{"formula": "ilmenite lithium niobate", "case": "neutral interstitial hydrogen (H_i), 40-atom cell", "xc": "GGA-PBEsol", "largest displacement of a host atom [Å]": 0.350}
{"formula": "ordered Hf0.25Zr0.75Mn2", "sg": "P3m1, #156", "xc": "AM05", "magnetic moment per atom [μ_B/atom]": 0.3}
{"formula": "ordered InAs0.5Sb0.5", "sg": "R-3m, #166", "case": "neutral arsenic vacancy defect (Vac_As), 28-atom cell", "xc": "GGA-PBE", "near-Fermi-level density of states (DOS, window half-width ≈ 0.4 eV) [states/eV per atom]": 0.469}
{"formula": "Sn2Cd2GeO8", "sg": "P-1, #2", "case": "substitutional antimony impurity at the tin site (Sb_Sn), 1 in 4", "xc": "WC", "remark": "doubtful: it includes the strain energy of another functional's geometry", "ΔE_sub [eV]": 1.4}
{"formula": "Pt3CoSi4", "sg": "Cm", "xc": "PET-OMat-S (machine-learned potential)", "formation energy from the elements [eV atom⁻¹]": -0.6}
{"formula": "AlGaIn3P5", "sg": "R3m, #160", "xc": "LAK", "harmonic mean of the directional hole effective masses [m₀]": 0.282}
{"formula": "cubic gallium arsenide", "case": "(110) surface, 22.4 Å film", "experiment": "electron affinity 4.07 eV (single crystal, (110) face, photoelectric threshold minus gap)", "xc": "MS2", "EA [eV]": 4.2}
{"formula": "CdCl2-type CoCl2", "sg": "R-3m", "case": "sheet, 2 layers", "xc": "r2SCAN+rVV10", "VBM depth below vacuum [eV]": 6.9}
{"formula": "Zr2ScC3", "sg": "I4/mmm, #139", "case": "(001) surface, 13.8 Å film", "xc": "DFT-LDA", "near-Fermi-level density of states (DOS, window half-width ≈ 0.2 eV) [states/eV per atom]": 0.441}
{"formula": "TaPbPCl", "sg": "P3m1", "case": "sheet, 2 layers", "xc": "PBE+D3(BJ)", "near-Fermi-level density of states (DOS, window half-width ≈ 0.2 eV) [states/eV per atom]": 0.352}
{"formula": "Pb3BrCl5", "case": "2D form", "xc": "GGA-PBE", "mean distance to the closest neighbouring atom [Å]": 2.951, "thickness d from the bottommost to the topmost atom [Å]": 3.210, "a-axis lattice constant [Å]": 7.606, "Br–neighbour distance averaged over the 3 closest atoms [Å]": 3.076, "Cl–neighbour distance averaged over the 3 closest atoms [Å]": 2.938}
{"formula": "CoCuAl", "sg": "F-43m", "case": "Zn substituting for Al, 12.5% Zn", "xc": "DFT-LDA", "remark": "doubtful: the cells may differ in a second way, such as a distortion that only some of them made, so their differences needn't come from the stated change", "near-Fermi-level density of states (DOS, window half-width ≈ 0.4 eV) [states/eV per atom]": 1.219, "spin polarisation in the vicinity of the Fermi level [%]": -6.86, "net spin magnetization integrated over the cell [μB]": 0.713, "highest spin magnetic moment among all atomic sites [μB]": 0.717}
{"formula": "MoWGeSi3", "sg": "P4mm, #99", "case": "substitutional antimony impurity at the germanium site (Sb_Ge), 1 in 4", "xc": "GGA-PBEsol", "near-Fermi-level density of states (DOS, window half-width ≈ 0.4 eV) [states/eV per atom]": 0.179}
{"formula": "In6Te2SSe3", "case": "2D form", "xc": "HSE06@PBE", "calculated band-gap energy [eV]": 2.0}
{"formula": "Bi2SbAsSe3Te3", "case": "sheet", "xc": "GGA-PBEsol", "remark": "doubtful", "EA [eV]": 4.8}
{"formula": "palladium ditelluride (PdTe2)", "sg": "P-3m1, #164", "case": "(10-10) surface, 14.0 Å film", "xc": "GGA-PBEsol", "WF [eV]": 4.8}
{"formula": "ZnAgPt2", "sg": "P4/mmm, #123", "case": "(110) surface, 4.0 Å film", "xc": "GGA-PBEsol", "remark": "doubtful: it includes the strain energy of another functional's geometry", "surface energy [J/m2]": 1.8}
{"formula": "BeGeAs2", "sg": "R3m, #160", "case": "(11-20) surface, 7.6 Å film", "xc": "WC", "EA [eV]": 4.7}
{"formula": "Cs4F2ICl", "sg": "P4/m, #83", "xc": "PBE+D4", "remark": "doubtful: it includes the strain energy of another functional's geometry", "formation energy from the elements [eV atom⁻¹]": -2.2}
{"formula": "InGaS3", "sg": "Cc", "case": "(010) surface, 6.7 Å film", "experiment": "bulk InGaS3 (P61): band gap 2.73 eV (imaging spectroscopic ellipsometry)", "xc": "HSE06@PBE", "calculated band-gap energy [eV]": 2.7}
{"formula": "AlInTe3", "sg": "R-3, #148", "xc": "PET-MAD-S 1.6 (machine-learned potential)", "formation energy from the elements [eV atom⁻¹]": -0.4}
{"formula": "ordered CdS0.5Se0.5", "sg": "R3m, #160", "case": "(11-20) surface, 4.2 Å film", "xc": "PBE+D4", "EA [eV]": 3.8}
{"formula": "cuprous chromite (CuCrO2)", "sg": "C2/m, #12", "experiment": "CuCrO2 (R-3m): ordered moment 2.8 μB (for Cr, give or take 0.2, the largest moment of an elliptical helix, at 5 K, by neutron diffraction, on a single crystal)", "xc": "AM05", "highest spin magnetic moment among all atomic sites [μB]": 2.558}
{"formula": "Ga2AlP2As", "sg": "Cm", "xc": "GGA-PBEsol", "formation energy from the elements [eV atom⁻¹]": -0.4}